Crystal  Space group  Theory  Remark  V/N [A^3/atom]  experiment
Hf3TiS8  R-3m  MACE-MPA-0 (machine-learned potential)  -  22.5  -
Zn2Al3GaSe4S4  P222  GGA-PBEsol  -  21.7  -
Ta5Mo2  I4/mmm  EAM (force field)  -  17.3  -
Mg3Zn2STe4  Cm  r²SCAN  -  29.6  -
Al4TeSeS2  Cm  LDA  -  23.8  -
Mg3CdTe4  Pm-3m  PET-OMat-S (machine-learned potential)  -  27.3  -
AlSe  R-3m  r²SCAN+D3(BJ)  -  25.0  -
GdCuIn  P-62m  GGA-PBEsol  -  20.7  -
Pd8AuZn2  C2/m  PET-OMat-S (machine-learned potential)  -  15.3  -
Zr2WVC4  R3m  r²SCAN  -  11.3  -
Li4Al2GaBSe8  C2  GGA-PBEsol  doubtful: it relaxed to a cell whose proportions differ from the given one's by over 8%  21.7  -
Zn5SSe2Te2  I-4m2  r²SCAN  -  24.3  -
Sr2Cu3Al6  P-62m  r²SCAN  -  19.9  -
Nb2RhCo  P4/mmm  PET-OMat-S (machine-learned potential)  -  15.1  -
Ba2HgO2Br2  C2/m  GGA-PBEsol  -  25.6  -
Fe3Pd4Co  I4/mmm  EAM (force field)  -  13.3  -
SrZn  Pnma  GGA-PBEsol  -  30.1  -
PtCo2RuAl4  I4/mmm  PET-OMat-S (machine-learned potential)  -  12.9  -
RhAg8  I4/mmm  GGA-PBEsol  -  16.2  -
Co2Al3  I4/mmm  PET-OMat-S (machine-learned potential)  -  12.4  -
LaY3Ru4Pb4Si4  Cm  GGA-PBEsol  -  20.8  -
Cs2AgRhF6  Fm-3m  HSE  -  17.9  -
Cd3SSe2  Cc  PET-OMAD-S (machine-learned potential)  -  26.9  -
In3BP4  Pmm2  GGA-PBEsol  -  21.2  -
MgIn2ZnSn2  Ibam  r²SCAN+rVV10  -  24.1  -
Tl3AsSe2S  Cm  GGA-PBEsol  -  27.1  -
HfTi2GeO8  Immm  GGA-PBEsol  -  10.6  -
YNbSe4  C2/c  r²SCAN  -  24.9  -
Hf4Se7S  Pm  PET-OMat-S+D3(BJ) (machine-learned potential)  -  24.3  -
NbNi3  R-3m  PET-OMat-S (machine-learned potential)  -  12.4  NbNi3 (Pmmn): volume 12.32 Å³/atom (diffraction)
Ti3CuAl2  P2/m  GGA-PBEsol  -  15.0  -
Au4ZnCdSi2Se8  Pm  PET-OMat-S+D3(BJ) (machine-learned potential)  -  24.0  -